PBEsol predicts that PtSbAs (space group P21/c) (remark: without LO-TO splitting) has a highest optical phonon frequency at Γ of 249 cm⁻¹.
r2SCAN0 predicts that triclinic Zn3CdAs4O14 (space group P1) (remark: doubtful: it includes the strain energy of another functional's geometry) has an alloy formation enthalpy from the P-1 parent compounds Zn2As2O7 and Cd2As2O7 of 4.041 meV per atom.
HSE06+D3(BJ) gives trigonal Pt2PdTe6 (space group P-31m) an E_form of -0.49 eV/atom.
HSE06 predicts that a (100) slab of orthorhombic CsCuSe (space group Cmcm) (5.4 Å film) has a mean distance to the closest neighbouring atom of 2.665 Å, a separation of the film's two opposite outermost atomic planes of 3.994 Å and a minimum nearest-neighbour distance of 2.280 Å.
HSE06 predicts that triclinic sodium orthotitanate (Na4TiO4) (space group P-1) has a calculated largest gap near EF of 4.953 eV and a calculated energy separation between the highest filled and lowest empty states of 4.953 eV.
TASK gives I replacing S in rhombohedral Cs4SSe (space group R-3m) (1 in 4) (remark: doubtful) a total magnetic moment per cell of 0.994 Bohr magnetons.
DD-r2SCANH gives Cl replacing O (site 2 of 3) in monoclinic ZrMoO5 (space group C2/c) (1 in 20) (remark: doubtful) a calculated largest gap near EF of 3.293 eV.
SevenNet-0 (machine-learned potential) gives neutral interstitial Cu in half-Heusler MgCuSb (24-atom cell, from the pure elements) an E_f of 0.88 eV.
r2SCAN+D3(BJ) gives Sb replacing Se (site 2 of 4) in monoclinic TiHf2TaSe8 (space group P2/m) (1 in 16) a ΔE_sub of 1.75 eV.
r2SCAN predicts that rhombohedral FrKCl2 (space group R-3m) has an E_form of -2.18 eV/atom.
OFR2 predicts that Al replacing Ni in L12 trinickel silicide (1 in 24) has a density of electronic states g(E) within roughly 0.4 eV on either side of the Fermi level of 0.504 states/eV per atom.
HSE06+D3(BJ) predicts that Sb replacing Cu in orthorhombic copper germanate (1 in 8) (remark: not the ground state) has a calculated largest gap near EF of 2.310 eV, a calculated energy separation between the highest filled and lowest empty states of 0.195 eV, a total magnetic moment per cell of 6 Bohr magnetons and a highest spin magnetic moment among all atomic sites of 0.789 Bohr magnetons. As measured, undoped CuGeO3 (Pmma) has an optical gap of 3.5 eV (roughly, at an unstated temperature, from the absorption edge).
LDA predicts that neutral interstitial As in monoclinic B6P3AsSb2 (space group Cm) (36-atom cell, from the pure elements) (remark: doubtful: it includes the strain energy of another functional's geometry) has an E_f of 5.54 eV.
HSE06 gives C substituting for B in W3B2 (space group P4/mbm) (1 in 12) a ΔE_sub of 2.50 eV.
rVV10 gives Te replacing Se in tetragonal Ag2Bi2O2SSe (space group P4mm) (1 in 4) a ΔE_sub of 0.40 eV.
HSE06 gives tetragonal WMoSn (space group I4/mmm) a density of electronic states g(E) within roughly 0.4 eV on either side of the Fermi level of 0.249 states/eV per atom.
SevenNet-l3i5 (machine-learned potential) gives TaNiSi (space group P-62m) a Hill-averaged shear modulus GH of 63.11 GPa, a Young's modulus (Voigt–Reuss–Hill average) of 171.4 GPa, a C11 of 260.4 GPa, a C12 of 149.2 GPa, a C13 of 183.8 GPa and a C33 of 267.7 GPa.
r2SCAN+D3(BJ) gives tetragonal Ta3S2 (space group I4/mmm) (remark: doubtful) a density of electronic states g(E) within roughly 0.4 eV on either side of the Fermi level of 0.511 states/eV per atom.
TPSS gives a neutral Fe vacancy in BaFeSi3 (space group I4mm) (25-atom cell, from the pure elements) (remark: doubtful: it includes the strain energy of another functional's geometry) an E_f of -0.37 eV.
HSE06 gives a (11-20) slab of trigonal MgZnS2 (space group P3m1) (9.7 Å film) a valence band maximum below the vacuum level of 6.93 eV.
MEAM (force field) gives Mn2Fe2Co (space group Cm) a volume per atom of 11.9 Å³/atom.
LDA gives orthorhombic InGaSSe (space group Pmn2_1) an E_form of -0.56 eV/atom.
HSE06 gives a (100) slab of tetragonal Sc2Cu2In (space group P4/mbm) (3.6 Å film) (remark: doubtful: it includes the strain energy of another functional's geometry) a surface energy of 1.45 J/m2.
rev-vdW-DF2 gives W replacing vanadium in tetragonal Ti2V2GeSi (space group P4mm) (1 in 8) a density of electronic states g(E) within roughly 0.4 eV on either side of the Fermi level of 0.584 states/eV per atom.